First-principles data

DFT-r2SCAN predicts that LaY3 in No. 63 has a spontaneous magnetization of 0.18 T and a spin polarization at the Fermi level of 2 %.
r2SCAN+rVV10 gives AgFe2GaTe4 in I-42m an electron density-of-states effective mass of 1.2 m0, a conduction-band effective DOS at 300 K of 3.2e+19 cm⁻³, an energy offset of the next same-spin conduction band of 0.60 eV, a hole effective mass mp* of 1.3 m0, a density-of-states mass md* for holes of 3.5 m0 and an effective density of states at the valence band edge at 300 K of 1.6e+20 cm⁻³.
r2SCAN shifted to the HSE06 gap gives Ca2Ti6O11N2 in No. 8 a refractive index n (λ → ∞) of 2.30, a high-frequency dielectric constant of 5.30, a real refractive index (589 nm) of 2.42, a birefringence in the long-wavelength limit of 0.241, a birefringence Δn at 589 nm of 0.327 and an Abbe value of 13.
DFT-r2SCAN gives MgCuP in No. 216 a mean Mg Bader volume of 5.7 Å3, a mean Cu Bader volume of 15.9 Å3 and a mean P Bader volume of 27.1 Å3.
DFT-r2SCAN predicts that AcB2O4Br in No. 2 has a number of electrons in occupied 2p states per O atom of 4.8, a centre of gravity of the occupied O 2p states with respect to the top of the valence band of -4.06 eV, a number of electrons in occupied 4p states per Br atom of 5.3 and a centre of gravity of the occupied Br 4p states with respect to the top of the valence band of -1.26 eV.
DFT-r2SCAN predicts that TiTa2Cr in No. 123 has an optical dielectric constant (real part, 633 nm) of 1.7 and an absorptive part ε2 of the complex permittivity for 633 nm light of 22.
DFT-r2SCAN gives VNi9Si2 in No. 123 a Fermi-level density of states of 0.39 per eV per atom.
r2SCAN+U gives AgMnO3 in Cmmm a net spin moment of 0.5 μ_B/atom.
r2SCAN+rVV10 predicts that AuAlTe2 in No. 49 has a centre of gravity of the occupied Te 5p states with respect to the top of the valence band of -2.70 eV.
DFT-r2SCAN predicts that MgPd6Ga in No. 65 has a number of electrons in occupied 4d states per Pd atom of 9.4, a palladium 4d band centre (filled states only, Fermi level at zero) of -2.57 eV, a number of electrons in occupied 4s states per Ga atom of 1.2, a gallium 4s band centre (filled states only, Fermi level at zero) of -6.68 eV, a number of electrons in occupied 4p states per Ga atom of 2.1 and a gallium 4p band centre (filled states only, Fermi level at zero) of -3.71 eV.
DFT-r2SCAN gives LaGaSnGe in No. 47 a ΔEf of -0.5 eV/atom.
DFT-r2SCAN gives KCr5S8 in No. 12 an electron effective mass m* of 2.00 m0.
DFT-r2SCAN gives SrAg5Ga2 in No. 71 a number of electrons in occupied 4d states per Ag atom of 9.8, a silver 4d band centre (filled states only, Fermi level at zero) of -4.94 eV, a number of electrons in occupied 4s states per Ga atom of 1.5, a gallium 4s band centre (filled states only, Fermi level at zero) of -6.40 eV, a number of electrons in occupied 4p states per Ga atom of 2.8 and a gallium 4p band centre (filled states only, Fermi level at zero) of -2.47 eV.
DFT-r2SCAN gives LuCuZrS4 in No. 74 an electric field gradient Vzz at Lu of 4.19 ×10²¹ V/m², a ηQ(Lu) of 0.48, an unsigned quadrupole coupling constant (QCC) of Lu of 353 MHz, a maximum lutetium nuclear quadrupole resonance (NQR) frequency of 73.9 MHz, an electric field gradient Vzz at Cu of 0.75 ×10²¹ V/m² and a ηQ(Cu) of 0.94.
DFT-HSE06 predicts that K3TbY2S6 in C2/m (remark: 4f levels left out) has a calculated band gap Eg of 3.2 eV.
r2SCAN+rVV10 predicts that La4PSe3 in No. 139 has an ε″ (interband, 3 eV) of 3.1 and an ε″ (interband, 5 eV) of 6.8.
DFT-r2SCAN gives Ta3Nb4W2 in No. 12 a plasma energy of 6.73 eV, a root-mean-square Fermi velocity of 5.42 ×10⁵ m/s, a resistivity–mean free path product (ρλ) of 6.26 ×10⁻¹⁶ Ω m², an ωp,min of 5.93 eV, a maximum plasma frequency of 7.79 eV and a best-axis ρλ of 4.59 ×10⁻¹⁶ Ω m².
DFT-r2SCAN predicts that Ca3Cu2Si4O14 in No. 15 has a ΔEf of -2.6 eV/atom.
r2SCAN+U predicts that Ca3PuTi4O12 in No. 6 has an atomic volume of 11 Å³/atom.
DFT-r2SCAN gives Gd2Sn2O7 in Fd-3m a maximum spin moment within an atomic sphere of 6.85 Bohr magnetons, an avg. spin splitting (VBM − 1 eV to VBM) of 0.032 eV, an average spin splitting within 1 eV above the conduction band minimum of 0.019 eV and an energy change from the most favourable altermagnetic order to the most favourable competing order of 0.0 meV per magnetic atom. When it is measured, the ordered moment is 6 μB (pyrochlore, for Gd, 0.1 K, powder neutron diffraction).
DFT-r2SCAN predicts that Ca2AgAu4Al3 in P-4m2 has a calculated fundamental gap including spin–orbit effects of 0.00 eV.
r2SCAN+rVV10 predicts that Ba5Sb2O2 in No. 123 has an E_hull of 42 meV/atom, a cohesive energy of 4.49 eV/atom, a theoretical density of 5.36 g/cm^3 and an energy of formation including the spin-orbit interaction of -1.999 eV/atom.
DFT-r2SCAN gives MgNi2Si in No. 194 a plasma energy of 5.97 eV, a root-mean-square Fermi velocity of 5.69 ×10⁵ m/s, a resistivity–mean free path product (ρλ) of 8.37 ×10⁻¹⁶ Ω m², an ωp,min of 5.07 eV, a maximum plasma frequency of 6.37 eV and a best-axis ρλ of 7.59 ×10⁻¹⁶ Ω m².
r2SCAN+U gives BaYCuCoO5 in No. 129 a theoretical density of 6.29 g/cm^3.
r2SCAN+U gives calcite-type cobalt carbonate a net spin moment of 0.0 μ_B/atom.
DFT-r2SCAN predicts that BaCe2NiS5 in No. 140 has an unsigned quadrupole coupling constant (QCC) of Ni of 30.9 MHz and a maximum nickel nuclear quadrupole resonance (NQR) frequency of 15.7 MHz.
r2SCAN+U+rVV10 shifted to the HSE06 gap gives CsScVI6 in No. 149 a threshold energy for direct absorption of 1 per micrometer of 3.08 eV, a calculated blueshift of the absorption onset from the bandgap of 0.08 eV, a threshold energy for direct absorption of 10 per micrometer of 3.89 eV, a 589 nm absorption coefficient due to k-conserving transitions of 0.00 per μm and a photovoltaic efficiency limit of a 0.5 μm film from direct optical transitions of 2.5 %.
DFT-r2SCAN gives Nb5SnGe2 in No. 140 an ε″ (interband, 0.5 eV) of 64, an ε″ (interband, 0.75 eV) of 42, an ε″ (interband, 1 eV) of 35, an ε″ (interband, 1.25 eV) of 28, an ε″ (interband, 1.5 eV) of 24 and an ε″ (interband, 2 eV) of 19.
DFT-HSE06 gives Hf(SeO4)2 in No. 164 a calculated band gap Eg of 5.9 eV.
r2SCAN+rVV10 gives the 119Sn Mössbauer effect in RbNdSnBr6 in No. 149 a tin isomer shift referenced to SnO2 or CaSnO3 of 4.23 mm/s, a Sn quadrupole splitting of -0.01 mm/s, an electric field gradient Vzz at Sn of 0.143 ×10²¹ V/m² and a ηQ(Sn) of 0.00.
DFT-r2SCAN predicts that TmPd2In in Fm-3m has a Fermi-level density of states of 0.45 per eV per atom.
DFT-r2SCAN predicts that HfNiPtAl in F-43m has an atomic volume of 15 Å³/atom.